First-principles data

Formula & Symmetry & System & experimental value & Method & Remark & Result \\
\hline
Pt$_2$CuLi & Fm$\bar{3}$m, No. 225 & - & - & GGA-PBEsol & - & bulk modulus 176 GPa \\
LuAgCuZn$_3$ & Amm2, No. 38 & - & - & HSE & - & calculated band gap 0.00 eV \\
Ga$_3$P$_2$As & I$\bar{4}$m2, No. 119 & -2% biaxial strain parallel to (001) & - & HSE & - & volume 20.6 Å³/atom \\
MgIn2S4 & P-42m & - & - & GGA-PBEsol & - & formation energy -0.81 eV/atom \\
Pb$_3$CaTe$_4$ & Cmmm, No. 65 & - & - & HSE & - & calculated band gap 1.28 eV \\
PbSn2ZnSe4 & Cm & - & - & MACE-MPA-0 (machine-learned potential) & - & elastic Debye temperature 153.3 K \\
Hf$_2$V$_3$Co & R$\bar{3}$m, No. 166 & under uniaxial strain of -1% in the [11$\bar{2}$0] direction & - & HSE & - & volume 15.3 Å³/atom \\
TiRhCuGa & F$\bar{4}$3m, No. 216 & +2.4% biaxial strain parallel to (111) & - & r²SCAN & - & density of states within about 0.2 eV of the Fermi level 0.760 states/eV per atom; mean Fermi velocity 3.001 10⁵ m/s; energy relative to the unstrained cell 14.88 meV/atom; mean in-plane stress, positive in tension 6.897 GPa \\
zinc telluride (ZnTe) & P6$_4$22, No. 181 & under uniaxial strain of +0.75% in the [0001] direction & unstrained ZnTe (F-43m): volume = 28.22 Å³/atom (diffraction) & DFT-LDA & - & volume 24.8 Å³/atom \\
CaLaPdZn & F$\bar{4}$3m, No. 216 & at the lattice parameters of CaLaPdAu & - & GGA-PBEsol & - & density of states within about 0.2 eV of the Fermi level 0.698 states/eV per atom; mean Fermi velocity 4.622 10⁵ m/s; Drude plasma energy (mean over directions) 4.486 eV; resistivity times mean free path, ρλ (mean over directions) 12.60 10⁻¹⁶ Ω m² \\
ordered Rb$_{0.5}$K$_{0.5}$AuC$_2$ & I4/mmm, No. 139 & - & - & r²SCAN & - & density 4.711 g/cm³; mean distance to the nearest neighbour 1.904 Å; lattice constant a 6.202 Å; lattice constant c 10.38 Å; mean distance from K to its 8 nearest neighbours 3.162 Å; mean distance from Rb to its 8 nearest neighbours 3.162 Å \\
Rb$_2$LaBiTe$_2$S$_2$ & P2/m, No. 10 & - & - & HSE & doubtful: the cell and its end members may not have kept one structure & energy of mixing from Rb2LaBiTe4 and Rb2LaBiS4 in the P2/m structure 36.86 meV/atom \\